First-principles data

DFT-LDA run on tetragonal CoNiTa4 [I422], uniaxial [001] strain of +1% finished: mean atomic volume = 14.9 A^3/atom
DFT (PBEsol) run on monoclinic PbCu2O2 [C2/c] finished: mean atomic volume = 14.6 A^3/atom [lab value: volume = 15.08 Å³/atom (diffraction)]
DFT-LDA run on rhombohedral Te2As2S [R-3m] finished: mean atomic volume = 24.5 A^3/atom
CHGNet 0.3.0 (machine-learned potential) run on monoclinic Cu2SiS3, (001)-plane biaxial strain: +3% finished: mean atomic volume = 18.2 A^3/atom
HISS run on orthorhombic Tl2H2I3Br [Fmm2], (001)-plane biaxial strain: -0.5% finished: mean atomic volume = 33.0 A^3/atom
DFT (PBEsol) run on monoclinic AlGaIn3As5 [Cm], P = 4 GPa finished: mean atomic volume = 24.4 A^3/atom
MACE-MPA-0 (machine-learned potential) run on tetragonal Ti3HfN4 [I4/mmm] finished: mean atomic volume = 10.2 A^3/atom
PET-OMat-S (machine-learned potential) run on monoclinic TiMoCN [P2/m] finished: mean atomic volume = 10.0 A^3/atom
r²SCAN+D3(BJ) run on trigonal ZrSnSSe3 [P3m1] finished: mean atomic volume = 25.0 A^3/atom
revPBE0 run on BiAlO3 [Cm] finished: mean atomic volume = 12.2 A^3/atom
Stillinger-Weber (force field) run on HgZn3Se3Te [Pmm2] finished: mean atomic volume = 25.5 A^3/atom
SCAN run on orthorhombic Pb3CaSe4 [Cmmm] finished: mean atomic volume = 28.6 A^3/atom
TM run on hexagonal AlHfTi6 [P-6m2] finished: mean atomic volume = 17.5 A^3/atom
DFT (r2SCAN) run on rhombohedral Si3Ge7 [R3m], (0001)-plane biaxial strain: +1% finished: mean atomic volume = 22.3 A^3/atom
hybrid DFT (HSE06) run on monoclinic NbCa5O6 [C2/m], uniaxial [100] strain of -1.2% finished: mean atomic volume = 13.0 A^3/atom
r²SCAN+D3(BJ) run on rhombohedral ZnSnSe2 [R3m] finished: mean atomic volume = 27.2 A^3/atom